## trigonal ordered GaP0.5Sb0.5 (P3m1, no. 156), on the lattice of Ga2AsSb
WC results
calculated E_gap: 0.00 eV

## ZnGeO2 (C2/m), at 1.5 GPa
HSE06@PBE results
calculated E_gap: 2.48 eV

## rhombohedral Zr3PtS8 (R-3m, no. 166)
rev-vdW-DF2 results
calculated E_gap: 0.43 eV

## trigonal Ga3PSb2 (P3m1, no. 156), at 3 GPa
PBE+rVV10L results
calculated E_gap: 0.00 eV

## Te-I, +1.2% uniaxial strain along [0001]
PBE+D3(BJ) results
calculated E_gap: 0.00 eV
lab value: unstrained Te (P3221): band gap 0.33 eV

## tetragonal CdP2 (P43212, no. 96), on the lattice of ZnP2
HSE06@PBE results
calculated E_gap: 1.97 eV
lab value: unstrained CdP2 (phase not stated): band gap 2.02 eV

## tetragonal Co2Ir (I4/mmm, no. 139), at 2.5 GPa
DFT (PBEsol) results
calculated E_gap: 0.00 eV

## monoclinic Mo4Se4TeS3 (Cm, no. 8), +3% uniaxial strain along [100]
PBE+D3(BJ) results
calculated E_gap: 0.72 eV

## cubic CaAl2S4 (Fd-3m, no. 227)
vdW-DF-cx results
calculated E_gap: 2.46 eV
lab value: CaAl2S4 (Fddd): band gap 4.63 eV (single crystal, 300 K, optical energy gap)

## cubic K2AgSbBr6 (Fm-3m, no. 225)
HSE06@PBE results
calculated E_gap: 1.55 eV

## MgCdAlGa3O8 (R3m)
PBE0@PBE results
calculated E_gap: 4.90 eV

## Ba2CaAs2 (Cmc21)
PBE+D3 results
calculated E_gap: 1.03 eV

## trigonal LuYO3 (P3m1, no. 156), +1% biaxial strain in the (0001) plane
HSE06 hybrid DFT results
calculated E_gap: 5.88 eV

## trigonal ordered SnS1.4Se0.6 (P3m1, no. 156), P3m1 order with 30% unlike pairs
PBEsol0 results
calculated E_gap: 2.08 eV
lab value: SnS1.4Se0.6 (alloy, P-3m1): band gap 1.8 eV (indirect absorption edge at 5-300 K)

## MgCu2-type Be2Ti, at 9 GPa
RPBE results
calculated E_gap: 0.00 eV
lab value: Be2Ti (Fd-3m) at ambient pressure: band gap 0 eV (a metal, no gap)

## stannite Cu2ZnGeSe4 (I-42m, no. 121)
TASK results
calculated E_gap: 0.43 eV
lab value: Cu2ZnGeSe4 (phase not stated): band gap 1.63 eV (direct)

## trigonal BeZn3Te4 (P3m1, no. 156), +3.6% shear strain between [1-100] and [0001]
HSE06 hybrid DFT results
calculated E_gap: 2.52 eV

## RbScRu2O6 (I-42m), on the lattice of KScRu2O6
r2SCAN meta-GGA results
calculated E_gap: 0.00 eV

## trigonal HfTe2 (P-3m1, no. 164)
vdW-DF-C09 results
calculated E_gap: 0.00 eV

## hexagonal Cr6CoCu (P-6m2, no. 187), on the lattice of V6CoCu
WC results
calculated E_gap: 0.00 eV

## orthorhombic CsAuO (Cmcm, no. 63)
PBE+D3 results
calculated E_gap: 1.66 eV

## orthorhombic Ca2OsO4 (Cmce, no. 64)
DFT-LDA results
calculated E_gap: 0.00 eV

## D019 Fe3Ge (P63/mmc)
optB86b-vdW results
calculated E_gap: 0.00 eV

## Sr2TiNbO6 (P4/mmm), -0.8% biaxial strain in the (100) plane
DFT (PBE) results
calculated E_gap: 0.00 eV

## orthorhombic ZrSnSe4 (Cmmm, no. 65)
WC results
calculated E_gap: 0.00 eV

## cubic HfNbCl6 (Fm-3m, no. 225)
DFT (PBEsol) results
calculated E_gap: 0.00 eV

## trigonal Zr2GeO6 (P-3m1, no. 164), on the lattice of Zr2NbO6
WC results
calculated E_gap: 1.84 eV

## orthorhombic ordered Sn0.5Ge0.5S (Pmn21, no. 31), on the lattice of SnGeSe2
r2SCAN+rVV10 results
calculated E_gap: 1.38 eV

## TaWMo2Se8 (P3m1), -2% biaxial strain in the (0001) plane
optB88-vdW results
calculated E_gap: 0.00 eV

## trigonal ordered GaSe0.75S0.25 (P3m1, no. 156)
HSE06@PBE results
calculated E_gap: 1.75 eV

## hexagonal SnO2 (P6222, no. 180)
HSE06@PBE results
calculated E_gap: 3.66 eV
lab value: SnO2 (P42/mnm): band gap 3.6 eV (n-type)

## MgLa6Al (P4/mmm)
optB88-vdW results
calculated E_gap: 0.00 eV